Simulation summary

DFT (PBEsol) predicts that TiMo2SnSe8 in C2/m (-3% uniaxial strain along [001]) has an average volume per atom of 21.9 Å³/atom. PET-MAD-S 1.6 (machine-learned potential) predicts that WMoN2 in C2/m (+1.6% uniaxial strain along [010]) has an average volume per atom of 10.1 Å³/atom. DFT (PBEsol) gives ordered Sn<sub>0.5</sub>Ge<sub>0.5</sub> in P6<sub>3</sub>mc an average volume per atom of 28.5 Å³/atom. PBE+D3 predicts that ordered Mg<sub>0.25</sub>Zn<sub>0.75</sub>S in Cm has an average volume per atom of 20.4 Å³/atom. TPSS gives BaSi<sub>2</sub> (barium disilicide) in P6/mmm an average volume per atom of 24.7 Å³/atom. As measured, it has a volume of 26.87 Å³/atom (diffraction). DFT (LDA) predicts that PdAu3 in P-6m2 has an average volume per atom of 16.1 Å³/atom. DFT (PBE) predicts that ordered Hf<sub>0.5</sub>Ti<sub>0.5</sub>Si<sub>2</sub> in Amm2 (-1% equibiaxial strain in (010)) has an average volume per atom of 15.2 Å³/atom. r²SCAN+D3(BJ) gives monoclinic indium monoselenide an average volume per atom of 26.9 Å³/atom. DFT (LDA) gives Ni2GaBi in Pmc21 (+1.2% uniaxial strain along [001]) an average volume per atom of 15.6 Å³/atom. DFT (PBE) gives rock-salt lithium chloride in Fm-3m an average volume per atom of 17.0 Å³/atom. As measured, LiCl (Fm-3m) has a volume of 17.00 Å³/atom (diffraction). vdW-DF-C09 gives 1T-hafnium diselenide in P-3m1 an average volume per atom of 24.4 Å³/atom. DFT (PBE) gives HgBi<sub>2</sub> in Fmmm an average volume per atom of 32.3 Å³/atom. DFT (r2SCAN) predicts that TaCrN<sub>2</sub> in Imm2 has an average volume per atom of 9.5 Å³/atom. PET-OMAD-S (machine-learned potential) predicts that ordered Mg<sub>0.5</sub>Zn<sub>2.5</sub>As<sub>2</sub> in P-42m has an average volume per atom of 20.5 Å³/atom. DFT (LDA) predicts that trigonal selenium (at a pressure of 1.5 GPa) has an average volume per atom of 22.2 Å³/atom. In experiments on Se (P3221) at ambient pressure, the volume is 27.10 Å³/atom (diffraction). MACE-MPA-0 (machine-learned potential) gives Au (gold) in Fm-3m (at a pressure of 16 GPa) an average volume per atom of 16.6 Å³/atom. As measured, Au (Fm-3m) at ambient pressure has a volume of 16.88 Å³/atom (293 K, diffraction).